Calculated properties

cubic Ti4C3N (Pm-3m) / r2SCAN (remark: doubtful: it includes the strain energy of another functional's geometry) / ΔH_f -1.3 eV per atom
Li3In2 (R-3m) / SevenNet-0 (machine-learned potential) / ΔH_f -0.3 eV per atom [expt.: formation enthalpy -130.5 kJ/mol (298 K, solution calorimetry in liquid tin)]
TiWTaC (P-6m2) / PET-OMAD-S (machine-learned potential) / ΔH_f -0.3 eV per atom
tetragonal ordered Hf0.5Ti0.5N (P4/mmm), 1 + 1 superlattice / PBEsol / ΔH_f -1.9 eV per atom
Zn3CdO4 (Pm-3m) / LDA / ΔH_f -1.5 eV per atom
D022 tantalum trialuminide / LDA / ΔH_f -0.3 eV per atom [expt.: formation enthalpy -95.3 kJ/mol, or -0.247 eV/atom (298 K, Knudsen effusion mass spectrometry)]
monoclinic ordered Mg3Sb1.5As0.5 (Cm) / LDA / ΔH_f -0.4 eV per atom
InAl2N3 (P3m1) / PBEsol / ΔH_f -0.9 eV per atom
Li4Zn4As3P (P-43m) / PET-OMAD-S (machine-learned potential) / ΔH_f -0.5 eV per atom
tetragonal MoWC (I4_1md) / PBEsol / ΔH_f -0.1 eV per atom
cubic Ti3YN4 (Pm-3m) / SCAN (remark: doubtful: it includes the strain energy of another functional's geometry) / ΔH_f -1.7 eV per atom
cubic rubidium hexachloroplumbate(IV) (Fm-3m) / rSCAN (remark: doubtful: it includes the strain energy of another functional's geometry) / ΔH_f -1.6 eV per atom [expt.: formation enthalpy -1293 kJ/mol (single crystal, 298 K)]
VNb3N4 (P-6m2) / PBEsol / ΔH_f -1.3 eV per atom
orthorhombic Ga3PSb2 (Imm2) / SCAN / ΔH_f -0.2 eV per atom
rhombohedral Hf2LuB6 (R-3m) / PET-OMAD-S (machine-learned potential) / ΔH_f -0.9 eV per atom
Zr2NbCN2 (I4mm) / PBEsol / ΔH_f -1.4 eV per atom
Zr2N2S (P-3m1) / PET-MAD-S 1.6 (machine-learned potential) / ΔH_f -2.0 eV per atom
TiRuAl2 (F-43m) / r2SCAN / ΔH_f -0.6 eV per atom
cubic V3Zr (Fm-3m) / SevenNet-0 (machine-learned potential) / ΔH_f 0.3 eV per atom
trigonal Hf2CN (P-3m1) / PBE / ΔH_f -1.2 eV per atom
tetragonal CuRuTa2 (P4mm) / PBE (remark: doubtful: it includes the strain energy of another functional's geometry) / ΔH_f -0.1 eV per atom
cubic Na4Br3F (Pm-3m) / r2SCAN (remark: doubtful: it includes the strain energy of another functional's geometry) / ΔH_f -2.0 eV per atom
trigonal B2AlP2As (P3m1) / MACE-MPA-0 (machine-learned potential) (remark: doubtful: it relaxed to a cell whose proportions differ from the given one's by over 8%) / ΔH_f -0.1 eV per atom
wurtzite ZnO (P63mc) / PBE / ΔH_f -1.4 eV per atom [expt.: formation enthalpy -350 kJ/mol (wurtzite, 300 K)]